Simulation summary

Q: What does LDA give for ScGe₂SbTe₅ [P3m1] (-1% isotropic strain within the (0001) plane)?
A: The volume is 27.5 Å³/atom.

Q: What does LDA give for alpha-GaPO4 [P3121] (at 4 GPa)?
A: The volume is 11.3 Å³/atom.
Measurements on GaPO4 (P3121) at ambient pressure find a volume of 12.74 Å³/atom (293 K, diffraction).

Task: estimate the GGA-PBEsol result for NbMoO₅ [Amm2] (+2% isotropic strain within the (010) plane).
Answer: volume 13.7 Å³/atom

Q: What does MEAM (force field) give for NiCu5 [P4/mmm] (-0.5% uniaxial strain along [100])?
A: The volume is 11.6 Å³/atom.

Q: What does GGA-PBEsol give for AgPt [P3m1]?
A: The volume is 15.6 Å³/atom.

Q: What does SevenNet-l3i5 (machine-learned potential) give for In5P4As [Imm2]?
A: The volume is 27.0 Å³/atom.

Q: What does r²SCAN give for In8P3As5 [P2]?
A: The volume is 27.4 Å³/atom.

Q: What does GGA-PBEsol give for YPd₃Ge [P4mm] (+1% isotropic strain within the (001) plane)?
A: The volume is 18.0 Å³/atom.